When TiNbMoCo [F-43m] is calculated with r2SCAN (remark: doubtful), the highest spin moment of any atom is 0.965 μ_B.

We ran PBEsol on Nb on the Pt site in FeSi-type PtAl (1 in 16) and found that its D(E) averaged from about 0.4 eV below to about 0.4 eV above E_F is 0.329 states/eV per atom.

When Co on the Os site in Li4OsH6 [R-3c] (1 in 4) is calculated with PBEsol (remark: doubtful), the net spin magnetic moment per cell is 0.407 μ_B and the highest spin moment of any atom is 0.186 μ_B.

When Li on the Mg site in MgRhCo2C [Pmmm] (1 in 6) is calculated with HISS (remark: doubtful: the cells may be in different spin or electronic states, so their differences needn't come from the stated change), the D(E) averaged from about 0.4 eV below to about 0.4 eV above E_F is 0.235 states/eV per atom, the spin polarisation in the vicinity of the Fermi level is 8.00 %, the net spin magnetic moment per cell is 19.67 μ_B and the highest spin moment of any atom is 1.836 μ_B.

When an ultrathin sheet of TaMoReSe6 is calculated with MVS, the ionization potential (IP) is 5.5 eV.

We ran PET-MAD-S 1.6 (machine-learned potential) on RuRh2Ga3 [P4/mmm] and found that its bulk elastic modulus is 185 GPa.

We ran r2SCAN on Mg4Pd6BiSb [C2/m] and found that its D(E) averaged from about 0.4 eV below to about 0.4 eV above E_F is 0.326 states/eV per atom and its Mg2Pd3Sb–Mg2Pd3Bi mixing energy (P-3m1 endmembers as reference) is -0.634 meV/atom.

When Eu on the K site in KNbO3 [P4mm] (16.7% Eu) is calculated with r2SCAN (remark: doubtful), the net spin magnetic moment per cell is 6.733 μ_B and the highest spin moment of any atom is 6.703 μ_B.

When a neutral As monovacancy (site 5 of 6) in In6GaNAs6 [P1] (42-atom cell, from the pure elements) is calculated with MACE-MPA-0+D3(BJ) (machine-learned potential) (remark: doubtful: the cells may differ in a second way, such as a distortion that only some of them made, so their differences needn't come from the stated change), the formation enthalpy is 1.2 eV.

We ran PBEsol on Hg on the In site in Mg2InPN4 [Pmn21] (1 in 8) (remark: doubtful) and found that its energy of substitution is 3.0 eV.

We ran r2SCAN on a neutral Al-on-Ir antisite in IrCu2Al3 [P4/mmm] (24-atom cell) and found that its mean radial shift ⟨Δr⟩ of the defect's first neighbours (negative if inward) is 0.028 Å and its maximum host-atom displacement Δr_max is 0.083 Å.

We ran PBEsol on a neutral Cd vacancy (site 3 of 3) in Cd3Zn4Te7 [R3m] (42-atom cell, from the pure elements) and found that its formation enthalpy is 2.1 eV.

Experimentally, Sn3O4 (P21/c) has a band gap of 2.61 eV (nanostructure, diffuse reflectance). When Sn3O4 [P21/c] is calculated with LDA, the theoretical widest band gap in the vicinity of the Fermi level is 1.771 eV and the theoretical HOMO-LUMO gap is 1.771 eV.

When an ultrathin sheet of CuC3NH4I [P-1] (1 layer) is calculated with SOGGA (remark: doubtful: it includes the strain energy of another functional's geometry), the E_f is -0.1 eV atom⁻¹.

When SnSi2Ge3 [C2/m] is calculated with HSEsol, the theoretical lowest direct bandgap is 0.428 eV.

When TaMo7(10-10) surface [R-3m] (6.4 Å film) is calculated with PBEsol, the theoretical bandgap is 0.0 eV.